First-principles data

rev-vdW-DF2 predicts that GeBi2Sb2Se7 [P-3m1] (remark: doubtful: the gap is so narrow that the bands may be crossed or inverted) has a calculated E_gap of 0.1 eV.

HSE predicts that Li3Te4VO12 [P1] has a calculated E_gap of 3.0 eV.

HSEsol gives enargite-type Cu3PSe4 (+1% biaxial (100) strain at constant perpendicular cell length) a calculated E_gap of 1.0 eV. Experimentally, unstrained Cu3PSe4 (Pmn21) has a band gap of 1.4 eV (powder, 295 K, diffuse reflectance).

PBE+D3(BJ) predicts that ordered WSe0.25S1.75 [Cm] (-3% biaxial (100) strain at constant perpendicular cell length) has a calculated E_gap of 0.9 eV.